When unstrained FeSe2 (Pnnm) is measured, the band gap is 0.9 eV.
Task: estimate the GGA-PBEsol result for marcasite-type iron diselenide (+3% uniaxial strain along [001]) (remark: doubtful).
Answer: calculated energy gap 0.47 eV

Q: What does GGA-PBE give for Fe<sub>4</sub>Co<sub>3</sub> in R3, no. 146 (at 10 GPa)?
A: The volume per atom is 10.9 A^3/atom.

Q: What does GGA-PBEsol give for Sc<sub>4</sub>AlN<sub>5</sub> in C2/m, no. 12?
A: The formation energy is -1.86 eV per atom.

Measurements on K2SnBr6 (phase not stated) find a formation enthalpy of -1218 kJ/mol (298 K).
Task: estimate the LDA result for cubic potassium hexabromostannate.
Answer: formation energy -1.59 eV per atom

In the lab, CaAl2 (Fd-3m) shows a Young's modulus of 85.5 GPa (nanoindentation).
Task: estimate the GGA-PBE result for CaAl<sub>2</sub> in P6/mmm, no. 191 (started as P6/mmm).
Answer: DOS within ~0.2 eV of E<sub>F</sub> 0.458 states/eV per atom, Fermi-surface average of v<sub>F</sub> 7.323 10⁵ m/s, VRH shear modulus G 37.68 GPa, polycrystalline Young's modulus (Hill) 88.77 GPa, C<sub>11</sub> 131.3 GPa and C<sub>12</sub> 26.67 GPa

Q: What does LDA give for GeSi<sub>7</sub> in P-43m, no. 215 (-3.6% biaxial strain in the (001) plane)?
A: The strain energy per atom is 29.11 meV per atom and the half-trace of the in-plane stress tensor (compression negative) is -6.558 GPa.

Task: estimate the GGA-PBEsol result for palladium diphosphide in C2/c, no. 15 (+1% biaxial strain in the (001) plane).
Answer: strain energy per atom 2.126 meV per atom and half-trace of the in-plane stress tensor (compression negative) 2.095 GPa

Task: estimate the RPBE result for Na<sub>6</sub>AsPO<sub>8</sub> in P23, no. 195 (at 2.5 GPa) (remark: doubtful).
Answer: hole effective mass (harmonic mean over directions) 4.575 mₑ

Q: What does GFN1-xTB (tight binding) give for B<sub>4</sub>SbP<sub>3</sub> in P-43m, no. 215 (+1% biaxial strain in the (110) plane)?
A: The electron band mass is 0.54 mₑ.

Q: What does MACE-MPA-0 (machine-learned potential) give for Sr<sub>2</sub>GaSbO<sub>6</sub> in P4/mbm, no. 127?
A: The formation energy is -2.36 eV per atom.

Q: What does SCAN give for HfW2O6 in C2 (remark: doubtful: it includes the strain energy of another functional's geometry)?
A: The formation energy is -2.26 eV per atom.

Q: What does r2SCAN+D3(BJ) give for Sn<sub>5</sub>MgO<sub>6</sub> in P4mm, no. 99 (at 4 GPa)?
A: The volume per atom is 15.6 A^3/atom.

Task: estimate the GGA-PBE result for Sn<sub>3</sub>Ge<sub>3</sub>As<sub>8</sub> in R3, no. 146 (-1% uniaxial strain along [0001]).
Answer: avg. transverse strain ε<sub>T</sub> 0.270 %

Q: What does PBE+D3(BJ) give for WHfS<sub>2</sub>Te<sub>2</sub> in P-6m2, no. 187?
A: The volume per atom is 21.3 A^3/atom.

Q: What does PBE+D3(BJ) give for hafnium nitride bromide in Pmmn, no. 59 (at 2 GPa)?
A: The maximum distance from Hf to its first-shell neighbors is 2.124 Å and the volume change is -5.177 %.

Experimentally, HgTe (F-43m) at ambient pressure has a band gap of 0.0 eV (300 K).
Q: What does HSE give for cinnabar mercury telluride in P3<sub>1</sub>21, no. 152 (at 2 GPa)?
A: The calculated lowest direct band-gap energy E<sub>dir</sub> is 1.040 eV.

Task: estimate the PBE+D3(BJ) result for InGa<sub>3</sub>Se<sub>2</sub>S<sub>2</sub> in P3m1, no. 156.
Answer: calculated lowest direct band-gap energy E<sub>dir</sub> 0.943 eV

Q: What does PET-OMat-S (machine-learned potential) give for Ta2NbPO10 in Pm?
A: The volume per atom is 13.4 A^3/atom.

Task: estimate the GGA-PBEsol result for a sheet of Nb<sub>2</sub>S<sub>3</sub>Se (on the lattice of Mo2S3Se) (remark: doubtful).
Answer: E<sub>vac</sub> − E<sub>F</sub> 5.89 eV

Q: What does Stillinger-Weber (force field) give for Cd3Zn3STe5 in P3m1?
A: The bulk elastic modulus is 49 GPa.

Task: estimate the LDA result for A15 trichromium silicide.
Answer: N(E<sub>F</sub>) 0.675 states/eV per atom

Q: What does GGA-PBE give for Sr<sub>2</sub>Zr<sub>2</sub>OSe<sub>5</sub> in Amm2, no. 38 (at 4.5 GPa)?
A: The maximum distance from Sr to its first-shell neighbors is 3.513 Å and the volume change is -11.23 %.

Experiment gives LiGaS2 (Pna21) a density of 2.94 g/cm³ (calculated X-ray density).
Q: What does GGA-PBEsol give for lithium thiogallate in P-3m1, no. 164?
A: The a-axis lattice constant is 3.515 Å, the c is 6.023 Å, the density is 3.627 g/cm^3, the avg. NN distance r<sub>NN</sub> is 2.492 Å, the distance from sulfur to the closest atom in its first coordination shell is 2.455 Å and the maximum distance from S to its first-shell neighbors is 2.603 Å.

Task: estimate the PET-MAD-S 1.6 (machine-learned potential) result for Sn<sub>2</sub>GeC in Cm, no. 8.
Answer: formation energy 0.88 eV per atom